Calculated properties

Compound & Symmetry & System & Functional & Calculated electronic band gap [eV] & experimental value \\
\hline
BrN$_3$Pb & P2$_1$/m & - & r²SCAN & 3.22 & - \\
C4H8N2O2Se & P-1 & -3% uniaxial strain along [010] & DSH & 4.89 & - \\
BaSe$_3$Ti & P3m1 & keeping the BaTiS$_3$ lattice & HSE & 1.02 & unstrained BaSe3Ti (P31c): band gap 0.2 eV (lowest absorption edge in polarised infrared transmission) \\
Al$_3$Cu$_3$Ni & R3m & - & GGA-PBEsol & 0.00 & - \\
Ag6Ge2O7 & P21 & -1% uniaxial strain along [001] & HISS & 1.96 & - \\
Ca$_5$Cd$_2$ & C2/c & - & optPBE-vdW & 0.00 & - \\
ordered In$_{0.2}$Ga$_{0.8}$As & Cm & - & revPBE0 & 1.60 & In0.2Ga0.8As (alloy, F-43m): band gap 1.13 eV (film, 300 K, direct; epitaxial single crystal on (100) GaAs, n = 1e17-1e18 cm-3, electroreflectance) \\
Se$_3$Zr & Cmcm & - & HSE06+D3(BJ) & 1.04 & Se3Zr (Se3Zr type, P21/m): optical gap 1.25 eV \\
Y3Ni2Zn3 & P-62m & on the lattice of Y3Ni2Ag3 & GGA-PBEsol & 0.00 & - \\
GeSe$_3$Sn$_2$ & C2/m & Immm ordering & GGA-PBEsol & 0.00 & - \\
Ni$_2$PdSn & P4/mmm & - & r²SCAN & 0.00 & - \\
Li$_2$MgS$_2$Se$_2$Si & Pm & Pm atomic arrangement with 58% mixed pairs & HSE & 3.79 & - \\